Computed values

## trigonal Bi4GeTe7 (P-3m1, No. 164)
DD-RSH-CAM results
computed widest gap near the Fermi level: 0.732 eV
computed gap between filled and empty levels: 0.732 eV
expt.: band gap = 0.21 eV (powder, temperature dependence of resistivity in the intrinsic region)

## orthorhombic S3SnZr (Pnma, No. 62), Pb_Zr, 1 of 8 replaced
PBEsol results
computed widest gap near the Fermi level: 0.387 eV
computed gap between filled and empty levels: 0.000 eV
expt.: undoped S3SnZr (Pnma): band gap = 1.21 eV (powder, optical measurement)

## monoclinic LaO4Ta, Mo_Ta, 1 of 4 replaced
r²SCAN results
computed widest gap near the Fermi level: 2.120 eV
computed gap between filled and empty levels: 0.560 eV

## YTaN2O (Pmc21)
PBEsol results
computed widest gap near the Fermi level: 1.463 eV
computed gap between filled and empty levels: 1.463 eV
expt.: YTaN2O (alloy, Pnma): band gap = 2.1 eV (diffuse reflectance)